{"formula": "KAuS", "sg": "Cmcm", "xc": "GW (G₀W₀@PBE)", "calculated band gap [eV]": 3.21}
{"formula": "beta-Pd₃Mg", "xc": "SCAN", "remark": "doubtful: it includes the strain energy of another functional's geometry", "energy of formation [eV/atom]": -0.48}
{"formula": "BaSrCuO3", "sg": "Imm2", "xc": "PBEsol", "volume [Å³/atom]": 15.7}
{"formula": "ordered Al₁.₅Ga₀.₅O₃", "sg": "R3, #146", "case": "(0001)-plane biaxial strain: +1%", "xc": "HSE06@PBE", "calculated band gap [eV]": 6.41, "experiment": "Al1.5Ga0.5O3 (alloy, R-3c): band gap = 7.88 eV (film, XPS energy-loss onset)"}
{"formula": "Mn₂Co₂MgO₈", "sg": "Imm2, #44", "xc": "PBE+U", "lattice constant a [Å]": 5.776, "lattice constant b [Å]": 5.837, "lattice constant c [Å]": 8.143}
{"formula": "TaWNbP3", "sg": "Cm", "xc": "r2SCAN", "density of states within about 0.2 eV of the Fermi level [states/eV per atom]": 0.349}
{"formula": "MgGeN₂", "sg": "R3m, #160", "xc": "PBE+D3", "remark": "without LO-TO splitting", "top optical phonon [cm-1]": 785}
{"formula": "CoPd2Ni", "sg": "Cmmm", "xc": "PBE", "density of states within about 0.2 eV of the Fermi level [states/eV per atom]": 1.447, "mean Fermi velocity [10⁵ m/s]": 2.433, "spin polarisation near the Fermi level [%]": -77.04, "largest spin moment on one atom [μB]": 1.971, "Drude plasma energy (mean over directions) [eV]": 5.960, "resistivity times mean free path, ρλ (mean over directions) [10⁻¹⁶ Ω m²]": 6.606}
{"formula": "Sc3Ga2N5", "sg": "C2/m", "xc": "PBEsol", "calculated band gap [eV]": 0.73}
{"formula": "orthorhombic TiBaO₃", "xc": "HSE06", "calculated smallest direct gap [eV]": 4.230, "experiment": "TiBaO3 (tetragonal, P4mm): smallest direct gap = 3.05 eV (single crystal, 298 K, from k^2 extrapolation, optical absorption edge)"}
{"formula": "NbTaSe₅", "sg": "I4mm, #107", "xc": "optB86b-vdW", "remark": "doubtful: it includes the strain energy of another functional's geometry", "energy of formation [eV/atom]": -0.15}
{"formula": "La2CoVO6", "sg": "P4/mmm", "xc": "PET-OMat-S (machine-learned potential)", "volume [Å³/atom]": 12.0}
{"formula": "NbMoW2S4Se4", "sg": "P-6m2", "xc": "PBE+D3(BJ)", "density [g/cm³]": 7.361, "mean distance to the nearest neighbour [Å]": 2.485, "lattice constant a [Å]": 3.253, "lattice constant c [Å]": 24.63, "mean distance from the Mo site to its 6 nearest neighbours [Å]": 2.423}
{"formula": "perovskite NaSbO₃", "sg": "Pnma, #62", "xc": "WC", "calculated band gap [eV]": 1.46, "experiment": "NaSbO3 (ilmenite, R-3): band gap = 3.6 eV"}
{"formula": "TiO₂", "sg": "P6₄22, #181", "case": "(0001)-plane biaxial strain: -1%", "xc": "SevenNet-0 (machine-learned potential)", "volume [Å³/atom]": 20.0, "experiment": "unstrained TiO2 (P42/mnm): volume = 10.38 Å³/atom (diffraction)"}
{"formula": "cubic TiPbO₃", "sg": "Pm3̄m, #221", "case": "optimization started from an orthorhombic Pmmm cell", "xc": "LDA", "remark": "doubtful: it includes the strain energy of another functional's geometry", "energy relative to the Pm-3m structure [meV/atom]": 0.07}
{"formula": "MgSr2TeO6", "sg": "P4/mmm", "xc": "SevenNet-0 (machine-learned potential)", "volume [Å³/atom]": 13.3}
{"formula": "GeBi₂Te₄", "sg": "R3̄m, #166", "case": "under biaxial strain of -3% in the (0001) plane, other dimensions fixed", "xc": "rVV10", "lowest optical phonon at the zone centre (negative if imaginary) [cm⁻¹]": 32.73}
{"formula": "high quartz (SiO₂)", "xc": "AM05", "volume [Å³/atom]": 13.8, "experiment": "volume = 13.23 Å³/atom (diffraction)"}
{"formula": "Cu₄NaSb₂", "sg": "R3̄m, #166", "xc": "r2SCAN", "energy of formation [eV/atom]": -0.12}
{"formula": "Ga", "sg": "I4̄3d, #220", "case": "(111)-plane biaxial strain: -0.5%", "xc": "PBE", "density of states within about 0.2 eV of the Fermi level [states/eV per atom]": 0.428, "energy relative to the unstrained cell [meV/atom]": 0.013, "mean in-plane stress, positive in tension [GPa]": -0.139}
{"formula": "TiTaSi2", "sg": "P-6m2", "xc": "PET-OMAD-S (machine-learned potential)", "volume [Å³/atom]": 15.1}
{"formula": "ordered Sn₀.₂Si₀.₈C", "sg": "R3m, #160", "xc": "HSE06", "calculated band gap [eV]": 1.54}
{"formula": "TiZrPb₂O₆", "sg": "P4/mmm, #123", "xc": "revTPSS", "remark": "doubtful: it includes the strain energy of another functional's geometry", "energy of formation [eV/atom]": -2.39}